Calculated properties

## cubic BP, +0.75% uniaxial strain along [111]
PBEsol results
B0: 166 GPa
observed: unstrained BP (zinc blende, F-43m): bulk modulus 174 GPa (powder, 300 K, XRD in diamond anvil cell)